DFT results

GdLaBr6, freestanding sheet / HSE06 / computed band-gap energy: 5.47 eV
PbSb2O6-type strontium metaantimonate, (0001) in-plane biaxial strain of +1.5% / PBE (remark: without LO-TO splitting) / ω_max(Γ): 619 cm-1
trigonal ScBiAl2O6 (P-3m1, #164) / PBE / directionally averaged hole effective mass (harmonic mean): 1.287 mₑ
monoclinic LaScTa2O8 (P2, #3), at the lattice parameters of YScTa2O8 / PBE (remark: doubtful) / directionally averaged hole effective mass (harmonic mean): 1.732 mₑ
cotunnite HfO2 (Pnma) / PBE / total (electronic + ionic) dielectric constant: 28.5 [experiment: HfO2 (phase not stated): static permittivity = 25 (gate dielectric)]
InGaSeTe (Cm) / PBEsol / computed band-gap energy: 0.00 eV
monoclinic Nb5C2N3 (C2/m, #12) / PET-OMat-S (machine-learned potential) / compression modulus: 282 GPa
trigonal Ga2AlP3 (P3m1, #156), (0001) in-plane biaxial strain of -1% / GFN1-xTB (tight binding) / E_strain: 2.121 meV atom⁻¹ / ⟨σ∥⟩ (tension positive): -1.588 GPa
WMoS2Te2, sheet / PET-OMat-S (machine-learned potential) / lowest ω_opt(Γ) (< 0 if imaginary): 92.34 cm-1
diamond cubic Si (Fd-3m) / r²SCAN+rVV10 / average volume per atom: 20.0 Å^3/atom [experiment: volume = 20.02 Å³/atom (diffraction)]
rhombohedral Ti3Nb2N5 (R-3m, #166) / PW91 / density of electronic states g(E) within roughly 0.2 eV on either side of the Fermi level: 0.403 states/eV per atom
SnGeTe2 (Cm), -1% biaxial strain in the (100) plane / HSE06@PBE (remark: doubtful: the step to a band edge, which was taken from another method's bands, may not hold here) / computed band-gap energy: 0.35 eV
RuFe3Pb4 (R3) / LDA / computed band-gap energy: 0.00 eV
tetragonal IrPt (P4/mmm, #123) / WC / density of electronic states g(E) within roughly 0.2 eV on either side of the Fermi level: 1.362 states/eV per atom / mean magnitude of the group velocity on the Fermi surface: 4.582 10⁵ m/s
MoSi3C4 (P3m1) / r²SCAN / density of electronic states g(E) within roughly 0.2 eV on either side of the Fermi level: 0.214 states/eV per atom
ScGa2AlO6 (Cm), +1.5% biaxial strain in the (100) plane / LDA (remark: doubtful) / directionally averaged hole effective mass (harmonic mean): 2.694 mₑ
rhombohedral Co3NiSi8 (R-3m, #166), (0001) in-plane biaxial strain of -3% / MACE-MPA-0 (machine-learned potential) / average volume per atom: 12.6 Å^3/atom
defect chalcopyrite cadmium aluminum sulfide (I-4, #82), (110) in-plane biaxial strain of -1.2% / r²SCAN / average volume per atom: 22.3 Å^3/atom [experiment: unstrained CdAl2S4 (I-4): volume = 22.82 Å³/atom (diffraction)]
tetragonal scandium orthoniobate (ScNbO4) (P-4m2, #115), under an applied pressure of 6 GPa / LDA / average volume per atom: 9.8 Å^3/atom
cubic CsAlSe2 (Fd-3m, #227) / HSE06@PBE / computed lowest direct band-gap energy E_dir: 1.492 eV
anti-CdCl2-type cesium monoxide, under an applied pressure of 6 GPa / r²SCAN / ΔV/V: -21.50 %
hexagonal Nb4AlN3 (P6_3/mmc, #194) / SevenNet-l3i5 (machine-learned potential) / average volume per atom: 12.8 Å^3/atom
tetragonal Pb3ZrPtO7 (I4mm, #107) / PBEsol / a-axis length: 4.029 Å / c-axis length: 21.26 Å / ρ: 9.811 g/cc / mean nearest-neighbour distance: 2.135 Å
In2AlN2Sb (P3m1) / PET-MAD-S 1.6 (machine-learned potential) (remark: doubtful: the cell is unstable against strain in DFT) / elastic stiffness constant C11: 160.1 GPa / elastic stiffness constant C12: 75.75 GPa / elastic stiffness constant C13: 11.55 GPa / elastic stiffness constant C33: 111.3 GPa / elastic stiffness constant C44: -2.02 GPa
VPtTe4 (P2/m), at 8 GPa / LDA / density of electronic states g(E) within roughly 0.2 eV on either side of the Fermi level: 0.664 states/eV per atom / spin polarization near the Fermi level: 15.77 % / maximum spin magnetic moment on a single atom: 1.050 Bohr magnetons
CuPt-ordered Ga0.5Al0.5As (R3m, #160) / HSE06@PBE / computed lowest direct band-gap energy E_dir: 1.627 eV
wurtzite aluminium nitride (P6_3mc, #186) / HSE06@PBE / computed band-gap energy: 5.62 eV [experiment: band gap = 6.2 eV (2H, direct)]
orthorhombic AgCu3In2 (Amm2, #38), (001) in-plane biaxial strain of +2.4% / PW91 / density of electronic states g(E) within roughly 0.2 eV on either side of the Fermi level: 0.269 states/eV per atom
orthorhombic chromium antimonate (CrSbO4) (Cmcm, #63) / AM05 (remark: not the ground state) / magnetization M: 0.50 Bohr magnetons per atom
ferruccite (sodium fluoborate) (Cmcm, #63), (100) in-plane biaxial strain of -0.5% / RPBE / E_strain: 0.124 meV atom⁻¹ / ⟨σ∥⟩ (tension positive): -0.310 GPa
rhombohedral PdNi3Si4 (R3, #146) / PBE / density of electronic states g(E) within roughly 0.2 eV on either side of the Fermi level: 0.359 states/eV per atom
hexagonal Nb4AlC3 (P6_3/mmc, #194) / PBE / density of electronic states g(E) within roughly 0.4 eV on either side of the Fermi level: 0.297 states/eV per atom